First-principles data

At the r2SCAN level, Cs2PtCl2Br2 (space group Pmm2) shows a volume of 39.8 Å³/atom. According to SevenNet-0 (machine-learned potential), Hf6Sn2Ge (space group P-62m) has a volume of 21.5 Å³/atom. At the PBEsol level, PbHfO3 (space group P21/m) shows a volume of 14.8 Å³/atom. In experiments on PbHfO3 (Pbam), the volume is 13.97 Å³/atom (diffraction). At the PBEsol level, CsRbTlBi (space group Imm2) shows a volume of 43.0 Å³/atom. According to r2SCAN+SOC, VW4Si3 (space group I4/mcm) has a volume of 13.9 Å³/atom. According to PET-MAD-S 1.6 (machine-learned potential), K2SiF2Br2Cl2 (space group Fmmm) has a volume of 24.5 Å³/atom. At the EAM (force field) level, hcp gold (space group P63/mmc) shows a volume of 17.0 Å³/atom. In experiments on it, the volume is 17.77 Å³/atom (diffraction). At the r2SCAN level, CaInN (space group P4/nmm) shows a volume of 18.3 Å³/atom. At the PBEsol level, WTi2VO8 (space group Cmmm) (remark: not the ground state) shows a volume of 10.5 Å³/atom. According to PET-OMat-S+D3(BJ) (machine-learned potential), ordered Cs0.5Rb0.5CaH3 (space group Fm-3m) has a volume of 18.5 Å³/atom. At the HSE06 level, Sr2SbBr (space group R-3m) shows a volume of 37.3 Å³/atom. At the HISS level, RbAg3Te2 (space group C2/m) shows a volume of 37.9 Å³/atom. At the r2SCAN+D3(BJ)-ATM level, NiAs-type NbS (space group P63/mmc) shows a volume of 15.5 Å³/atom. When it is measured, the volume is 15.42 Å³/atom (diffraction). According to PET-OMat-S+D3(BJ) (machine-learned potential), fergusonite lutetium niobate (space group C2/c) has a volume of 11.9 Å³/atom. According to r2SCAN, Pd5Te (space group C2/m) has a volume of 16.2 Å³/atom. At the PBEsol level, Al3BP4 (space group Cm) shows a volume of 18.1 Å³/atom. At the PBEsol level, ordered Hf0.2Ti0.8N (space group I4/mmm) shows a volume of 9.8 Å³/atom. According to r2SCAN, Ni2CuSn4 (space group R-3m) has a volume of 18.6 Å³/atom. At the PBEsol level, hafnium oxide (space group Pmn21) shows a volume of 10.9 Å³/atom. In the lab, HfO2 (P21/c) shows a volume of 11.53 Å³/atom (diffraction). At the PBEsol level, PdTe (space group R3m) shows a volume of 22.0 Å³/atom. In the lab, PdTe (P63/mmc) shows a volume of 21.17 Å³/atom (diffraction). According to r2SCAN, VRh5 (space group Cmmm) has a volume of 13.5 Å³/atom. At the PBEsol level, HfTa2AlC4 (space group P1) shows a volume of 11.0 Å³/atom. According to rev-vdW-DF2, Hf2PtSe4TeS (space group Cm) has a volume of 23.9 Å³/atom. At the PBEsol level, HoOF (space group R-3m) shows a volume of 12.9 Å³/atom. According to MACE-MPA-0+D3(BJ) (machine-learned potential), NaLiO2 (space group P-6m2) has a volume of 11.4 Å³/atom. According to rev-vdW-DF2, RhSb3S8 (space group R-3m) has a volume of 21.9 Å³/atom. At the HSE06 level, ordered Ga0.4Al0.6P0.2As0.8 (space group R3m) shows a volume of 22.4 Å³/atom. According to Stillinger-Weber (force field), Hg3Se2Te (space group Cc) has a volume of 29.9 Å³/atom. At the r2SCAN level, Pt5Pd (space group P4/mmm) shows a volume of 15.2 Å³/atom. At the PBEsol level, Sr3Al3Ge2NbO14 (space group P321) shows a volume of 13.1 Å³/atom. At the PBEsol level, InAl3As2P2 (space group Pmm2) shows a volume of 22.8 Å³/atom. According to HSE06, MgO3 (space group Aea2) has a volume of 9.4 Å³/atom.